Simulation summary

With PET-OMat-S (machine-learned potential), we obtain for InBSb2 in P3m1 a min. optical phonon freq. at Γ (imag. as negative) of 21.66 cm⁻¹.

Calculations on CrFeNi2P2 in P-62m with PET-OMat-S (machine-learned potential) yield a min. optical phonon freq. at Γ (imag. as negative) of 75.83 cm⁻¹.

Calculations on WC-type molybdenum phosphide (+2.4% equibiaxial strain in (0001), other strain components zero) with DFT-PBEsol yield a min. optical phonon freq. at Γ (imag. as negative) of 373.0 cm⁻¹.

With PET-OMat-S (machine-learned potential), we obtain for CoAl3 in P4/mmm (+1.6% biaxial strain in the (001) plane) a min. optical phonon freq. at Γ (imag. as negative) of 55.41 cm⁻¹.

With MACE-MPA-0 (machine-learned potential), we obtain for CuAu-ordered InGaSb2 in P-4m2 (+2.4% uniaxial strain along [100], other dimensions held) a min. optical phonon freq. at Γ (imag. as negative) of 52.38 cm⁻¹.

Calculations on BAlAsSb in Pmm2 with DFT-PBEsol yield a min. optical phonon freq. at Γ (imag. as negative) of 65.80 cm⁻¹.

Calculations on scandium aluminate in C2/m with SevenNet-0 (machine-learned potential) yield a min. optical phonon freq. at Γ (imag. as negative) of 119.7 cm⁻¹.

With DFT-PBE, we obtain for rutile-type iridium dioxide a min. optical phonon freq. at Γ (imag. as negative) of 174.9 cm⁻¹.

With MACE-MPA-0 (machine-learned potential), we obtain for BaPbNb2O6 in P4/mmm a min. optical phonon freq. at Γ (imag. as negative) of 11.63 cm⁻¹.

Calculations on NbMnCoAl in F-43m ((001)-plane biaxial strain: -1.5%) with DFT-PBEsol yield a min. optical phonon freq. at Γ (imag. as negative) of 222.6 cm⁻¹.

Calculations on half-Heusler TaFeSb (-1.5% strain applied along the [110] axis) with DFT-PBE yield a min. optical phonon freq. at Γ (imag. as negative) of 174.1 cm⁻¹, a mean high-frequency relative permittivity of 21.36 and a polarization-averaged long-wavelength refractive index of 4.622.

When Li2O (Fm-3m) is measured, the electronic permittivity is 2.68 (infrared reflectivity) and the refractive index is 1.644 (cubic, at 589 nm, 298 K). With DFT-PBEsol, we obtain for lithia in Fm-3m a min. optical phonon freq. at Γ (imag. as negative) of 450.6 cm⁻¹, a mean high-frequency relative permittivity of 2.956, a polarization-averaged long-wavelength refractive index of 1.719 and a signed birefringence (n_ε − n_ω) of 0.000.

Calculations on ordered Hf0.5Zr0.5O2 in Cmmm with DFT-PBEsol yield a min. optical phonon freq. at Γ (imag. as negative) of 109.8 cm⁻¹, a mean high-frequency relative permittivity of 4.935 and a polarization-averaged long-wavelength refractive index of 2.221.

With DFT-PBE, we obtain for Pb4MgSe3Te2 in R3m a min. optical phonon freq. at Γ (imag. as negative) of 29.71 cm⁻¹.

With PBEsol+D3(BJ), we obtain for ordered GaTe0.5Se0.25S0.25 in P3m1 a min. optical phonon freq. at Γ (imag. as negative) of 25.51 cm⁻¹.

With PET-OMAD-S (machine-learned potential), we obtain for WMo2N3 in Cm a min. optical phonon freq. at Γ (imag. as negative) of 128.1 cm⁻¹.